DFT results

1. AgIr$_{7}$ (P4/mmm), -1% (110) biaxial strain: r2SCAN cell parameter a 2.722 Å, unit cell dimension c 15.55 Å, crystallographic density D$_{x}$ 20.95 g cm⁻³, nearest-neighbor distance averaged over all atoms 2.671 Å, shortest bond length from Ir to its first coordination sphere 2.638 Å, distance from Ir to its farthest first-shell neighbor 2.877 Å
2. L12 TiIr3 (Pm-3m): PET-OMAD-S (machine-learned potential) atomic volume 14 Å3/atom [measured: volume = 14.36 Å³/atom (diffraction)]
3. BaMg$_{2}$As$_{2}$O$_{8}$ (R-3), at a pressure of 6 GPa: r2SCAN+D4 lowest Γ-point phonon frequency excluding acoustic modes (imaginary reported as negative) 113.3 1/cm, mean high-frequency relative permittivity 3.132, n$_{avg}$ (long-wavelength limit, mean over directions) 1.770, extraordinary minus ordinary refractive index -0.020
4. B20 cobalt monosilicide, +2.4% [110] uniaxial strain: GFN1-xTB (tight binding) atomic volume 12 Å3/atom
5. wolframite indium tantalate: HSE06 calculated electronic band gap 5.3 eV
6. In$_{3}$Al$_{2}$NAs$_{4}$ (Imm2): PBEsol D(E) averaged from about 0.2 eV below to about 0.2 eV above E$_{F}$ 0.029 states/eV per atom
7. nickel phosphorus triselenide (C2/m), +3.6% (001) biaxial strain, out-of-plane dimension fixed: HSE12s (remark: not the ground state) maximum site-projected spin moment 1.663 μB
8. ZrPt$_{3}$B (Pm-3m): PBEsol lowest Γ-point phonon frequency excluding acoustic modes (imaginary reported as negative) -118.5 1/cm
9. MgZr$_{3}$Ir$_{2}$NiAl$_{2}$ (Amm2): HSE06 (remark: doubtful: it relaxed to a cell whose proportions differ from the given one's by over 8%) enthalpy of formation -0.8 eV/atom
10. BaCaCuGa (R3m): SOGGA11 enthalpy of formation -0.3 eV/atom
11. BaHN (Pnma): PBEsol enthalpy of formation -0.7 eV/atom [measured: BaHN (Fm-3m): formation enthalpy = -53.8 kcal/mol, or -0.778 eV/atom (298 K)]
12. Zr4CoPd (I422): r2SCAN D(E) averaged from about 0.4 eV below to about 0.4 eV above E$_{F}$ 1.206 states/eV per atom, highest zone-center phonon frequency of the computed cell 205.9 1/cm
13. In$_{4}$As$_{3}$Bi (Amm2): PET-OMAD-S (machine-learned potential) bulk modulus 46 GPa
14. ordered Ga$_{0.4}$Al$_{0.6}$N (R3m), -1.2% (0001) biaxial strain: r2SCAN perpendicular strain ε$_{⊥}$ along the (0001) normal 0.466 %
15. Mg$_{3}$Se$_{2}$Te (Imm2): r2SCAN calculated electronic band gap 2.7 eV
16. Al$_{2}$BAs$_{3}$ (P3m1), +1% [0001] uniaxial strain: MS2 calculated electronic band gap 1.0 eV
17. Y$_{2}$Cu$_{3}$Si (R-3m): PBEsol elastic stiffness c33 164.8 GPa, elastic stiffness c44 46.84 GPa, directionally averaged bare plasma frequency 3.872 eV, ω$_{p}$ (basal plane) 3.579 eV, unscreened plasma frequency along c 4.399 eV, direction-averaged ρλ 14.74 10⁻¹⁶ Ω m²
18. monoclinic K₂Li₄LaAcAs₄ (C2/m, No. 12), +1% biaxial strain in the (001) plane: HISS+SOC calculated electronic band gap 1.6 eV
19. K$_{2}$RbBiF$_{6}$ (R3), +3% (11-20) biaxial strain, out-of-plane dimension fixed: r2SCAN calculated minimum direct band gap 5.337 eV
20. ZrTi$_{2}$GeO$_{8}$ (Cmmm): PBEsol atomic volume 11 Å3/atom
21. TiVC (Pmn21): PBEsol D(E) averaged from about 0.2 eV below to about 0.2 eV above E$_{F}$ 0.534 states/eV per atom, polycrystalline shear modulus in the Voigt-Reuss-Hill approximation 124.2 GPa, Hill-averaged Young's modulus 314.9 GPa, directionally averaged bare plasma frequency 3.296 eV, direction-averaged ρλ 14.37 10⁻¹⁶ Ω m², Poisson's ratio (Hill) 0.268
22. SrAg$_{2}$GaSn (C2): rev-vdW-DF2 D(E) averaged from about 0.4 eV below to about 0.4 eV above E$_{F}$ 0.423 states/eV per atom
23. WAu$_{5}$ (P2/m): PBEsol atomic volume 17 Å3/atom
24. Nb$_{2}$Pd$_{3}$ (Immm): r2SCAN crystallographic density D$_{x}$ 10.58 g cm⁻³, nearest-neighbor distance averaged over all atoms 2.771 Å, cell parameter a 2.791 Å, length of lattice vector b 3.996 Å, unit cell dimension c 14.21 Å, ⟨d⟩ from the Pd site to its 12 NNs 2.816 Å
25. ordered InAs$_{0.6}$Sb$_{0.4}$ (R3m): PBEsol lowest Γ-point phonon frequency excluding acoustic modes (imaginary reported as negative) 25.42 1/cm
26. tungsten thiotetrachloride (P-1), at a pressure of 2 GPa: r2SCAN+D3(BJ) (remark: without LO-TO splitting) highest phonon wavenumber at q = 0 (without LO–TO splitting) 575 1/cm
27. HfIr$_{2}$Ga (I4/mmm): PBEsol (remark: without LO-TO splitting) highest phonon wavenumber at q = 0 (without LO–TO splitting) 199 1/cm
28. 6H-zinc sulphide, at a pressure of 1.5 GPa: HSE06 atomic volume 20 Å3/atom [measured: ZnS (10-layer polytype, P63mc) at ambient pressure: volume = 19.76 Å³/atom (diffraction)]
29. TiCuAl (P4/nmm), cell parameters taken from VCuAl: HISS D(E) averaged from about 0.2 eV below to about 0.2 eV above E$_{F}$ 0.381 states/eV per atom
30. Ge4S6SeTe (R3m): TM (remark: doubtful: it includes the strain energy of another functional's geometry) enthalpy of formation -0.2 eV/atom
31. Mg$_{2}$LaTaO$_{6}$ (C2/m): r2SCAN (remark: without LO-TO splitting) highest phonon wavenumber at q = 0 (without LO–TO splitting) 810 1/cm
32. NaH2N (P-421m), -1.5% biaxial strain in the (001) plane, other dimensions held: rVV10 (remark: without LO-TO splitting) highest phonon wavenumber at q = 0 (without LO–TO splitting) 3267 1/cm [measured: unstrained NaH2N (Fddd): highest zone-centre phonon = 3261 cm⁻¹ (powder, 295 K, Raman spectroscopy)]